Simulation summary

At the DFT (PBEsol) level, ZnS in P6_3/mmc, no. 194 shows a cell volume per atom of 16 Å3/atom. As measured, ZnS (P63mc) has a volume of 19.81 Å³/atom (diffraction). At the DFT (PBE) level, TiVO3 in R3c, no. 161 shows a cell volume per atom of 10 Å3/atom. According to DFT-LDA, ordered TlCl0.75Br0.25 in Pmmm, no. 47 has a ΔEf of -1.0 eV per atom. According to Stillinger-Weber (force field), Cd3ZnS4 in P-43m (+1% biaxial strain in the (001) plane) has a frequency of the lowest Γ-point optical mode (negative values denote imaginary frequencies) of 129.0 1/cm. At the DFT (PBEsol) level, LiFe6Ge3Si in R3m (-2.4% uniaxial strain along [0001]) (remark: doubtful: it includes the strain energy of another functional's geometry) shows an energy relative to the unstrained structure of -2.910 meV atom⁻¹. At the MS2 level, a sheet of BN (+2.25% biaxial strain in its plane) shows an energy relative to the unstrained structure of 29.08 meV atom⁻¹ and an average in-plane stress (tensile positive) of 7.516 N/m. At the HSE06 hybrid DFT level, Sr2TiFeO6 in Fm-3m, no. 225 (remark: doubtful: the run may have ended in a false, metastable or unconverged electronic or spin state) shows a computed electronic band gap of 0.0 eV. According to LAK, a nanosheet of Bi5SbSe9 (remark: doubtful) has a conduction band minimum below the vacuum level of 4.6 eV. At the DFT (PBEsol) level, spinel Sn3N4 shows a structural energy difference relative to the P63/m form of -148.7 meV atom⁻¹. At the DFT-LDA level, a nanosheet of SnPtSe4 shows an ionization potential of 5.6 eV. According to DFT (PBEsol), HfNbCN in P4/mmm (+1% biaxial strain in the (001) plane) has a cell volume per atom of 11 Å3/atom. At the SevenNet-0 (machine-learned potential) level, EuPbS2 in R-3m, no. 166 shows a c44 of 34.59 GPa, a Poisson's ratio (Voigt–Reuss–Hill average) of 0.284, an isotropic aggregate VP of 3.525 km s⁻¹, a transverse acoustic velocity vT in polycrystalline form of 1.935 km s⁻¹ and a Debye temperature ΘD from the average sound velocity of 214.5 K.